DFT results

Calculations on HgGeBr2 (R3m, rhombohedral) with hybrid DFT (HSE06) yield a computed energy band gap of 2.01 eV.

Experimentally, CuSiO3·H2O (R-3) has a density of 3.3 g/cm³ (dioptase). Calculations on CuSiO3·H2O (R-3) with r2SCAN+U yield an energy above the convex hull of 7 meV per atom and a D_calc of 3.30 g/cm3.

Calculations on ZnBeTe2 (Pmn21, orthorhombic) with r2SCAN+rVV10 shifted to the HSE06 gap yield a long-wavelength refractive index of 2.66, an optical permittivity ε_opt of 7.09, an optical constant n at 589 nm of 2.85, a Δn (long-wavelength limit) of 0.036, a birefringence value (Δn) at λ = 589 nm of 0.042 and a photon energy at which the direct absorption coefficient reaches 1 μm⁻¹ of 3.17 eV.

Calculations on FeAsP (Pmn21, orthorhombic) with DFT (r2SCAN) yield an energy above the convex hull of 31 meV per atom, an atomization energy per atom of 3.91 eV per atom and a D_calc of 6.50 g/cm3.

With DFT (r2SCAN), we obtain for Ca2NpS4 (Pbam, orthorhombic) an electron effective mass for density of states calculations of 7.1 m_0, a conduction-band effective DOS at 300 K of 4.8e+20 cm⁻³, an energy difference from the first conduction band to the next with the same spin of 0.00 eV, a ΔE from CBM to opposite-spin CBM of 0.91 eV, a hole effective mass m_p* of 2.1 m_0 and a density of states effective mass of holes of 1.9 m_0.

Calculations on C18H26N2O14S2 (P-1) with r2SCAN+rVV10 yield an E_form of -0.57 eV per atom.

With hybrid DFT (HSE06), we obtain for Na5Eu4Si4O16F (I-4, tetragonal) a computed energy band gap of 3.51 eV.

With DFT (r2SCAN), we obtain for SrAg6Au6 (Immm, orthorhombic) a colour parameter L* of 88, a redness (a*) of -1, a b* of 17 and a chroma C* of 17.

Calculations on iridium-193 Mössbauer spectra of Y2Ir3Ge4 (Cmce, orthorhombic) with DFT (r2SCAN) yield an average isomer shift relative to Ir metal of -0.16 mm/s.

Calculations on Sc2MnPd9 (P4/mmm) with DFT (r2SCAN) (remark: metallic, and in good metals electrons carry most of the heat) yield a bulk-to-shear modulus ratio of 2.74, a longitudinal wave velocity of 4.88 km/s, a transverse elastic wave velocity v_t of 2.42 km/s, a Debye velocity of 2.71 km/s, a T_D of 325 K and a minimum lattice thermal conductivity of 0.87 W m-1 K-1.

Calculations on Hf2TiPt9 (P4/mmm, tetragonal) with DFT (r2SCAN) yield a n(Hf 5d) per atom summed over filled states of 2.9, a centroid of the occupied Hf 5d PDOS (E_F = 0) of -4.59 eV, a n(Ti 3d) per atom summed over filled states of 2.7, a centroid of the occupied Ti 3d PDOS (E_F = 0) of -3.66 eV, a n(Pt 5d) per atom summed over filled states of 8.9 and a centroid of the occupied Pt 5d PDOS (E_F = 0) of -4.30 eV.

With DFT (r2SCAN), we obtain for YScAu2Ga2 (P-3m1, trigonal) an atomic volume of 19.6 Å3/atom.

Calculations on Fr2Tl3Br5 (C2/m, monoclinic) with r2SCAN+rVV10 yield an atomic volume of 41.4 Å3/atom.

Calculations on Ca2AlMoO6 (P21/c, monoclinic) with r2SCAN+U yield a m_h at 4° to the (001) plane normal of 3.1 m_0, a m_h* (4° from a) of 6.6 m_0 and a hole effective mass along b of 7.5 m_0.

With DFT (r2SCAN), we obtain for TiCo2Ga5 (I4/mmm, tetragonal) a shortest Co–Ga bond length of 2.38 Å and a shortest Ti–Ga bond length of 2.73 Å.

Calculations on Pr2Co2Al (Immm) with DFT (r2SCAN) (remark: 4f moments left out) yield a logarithmic volume derivative of the magnetic moment of 1.49 and a bulk modulus of elasticity of 69.3 GPa.

With r2SCAN+U, we obtain for CdSnVF6 (P-31c, trigonal) an electron effective mass for density of states calculations of 0.48 m_0, a conduction-band effective DOS at 300 K of 8.3e+18 cm⁻³, an energy difference from the first conduction band to the next with the same spin of 0.96 eV, a ΔE from CBM to opposite-spin CBM of 0.06 eV, a density of states effective mass of holes of 23 m_0 and an effective valence band density of states (300 K) of 2.7e+21 cm⁻³.

With DFT (r2SCAN), we obtain for Sc2Nb4Sn3C3 (C2/c, monoclinic) a zz component of the Sc electric-field-gradient tensor in its principal axis system of -0.92 ×10²¹ V/m², a (V_xx − V_yy)/V_zz at the Sc site of 0.97, a Sc quadrupolar coupling magnitude of 4.88 MHz and a highest NQR transition frequency for Sc of 0.939 MHz.

With DFT (r2SCAN), we obtain for RbAgCrO4 (P31c) a m_e* in the ab plane of 13 m_0 and an effective electron mass in the c direction of 42 m_0.

With r2SCAN+rVV10, we obtain for Tl2CuPSe4 (I-4, tetragonal) a computed energy band gap of 0.94 eV.

Experimentally, C6H6ClN (Pnma) has a volume of 10.21 Å³/atom (120 K, diffraction). Calculations on C6H6ClN (chloroaniline) (Pnma, orthorhombic) with r2SCAN+rVV10 yield an atomic volume of 9.7 Å3/atom.

With DFT (r2SCAN), we obtain for Mg2Pd3Zn2 (Cmmm, orthorhombic) an unscreened plasma energy of the conduction electrons of 6.55 eV, a smallest principal Drude plasma energy ħω_p of 5.90 eV, a plasmonic FOM (−Re ε/Im ε) at 633 nm of 1.1, a solar energy absorption of an opaque layer of 27 %, a luminous transmittance of a 10 nm thick film of 38 % and a spectral extent of optical hyperbolicity of 0.00 eV.

Calculations on InCm2SbO7 (Imma, orthorhombic) with DFT (r2SCAN) yield a Cm spin moment magnitude (with SOC) of 6.17 μ_B.

With r2SCAN+rVV10, we obtain for Ag3TeSe2 (C2/m) an imaginary part of the interband dielectric function at 0.5 eV of 33, an imaginary part of the interband dielectric function at 0.75 eV of 19, an imaginary part of the interband dielectric function at 1 eV of 13, an imaginary part of the interband dielectric function at 1.25 eV of 8.9, an imaginary part of the interband dielectric function at 1.5 eV of 8.5 and an imaginary part of the interband dielectric function at 2 eV of 8.2.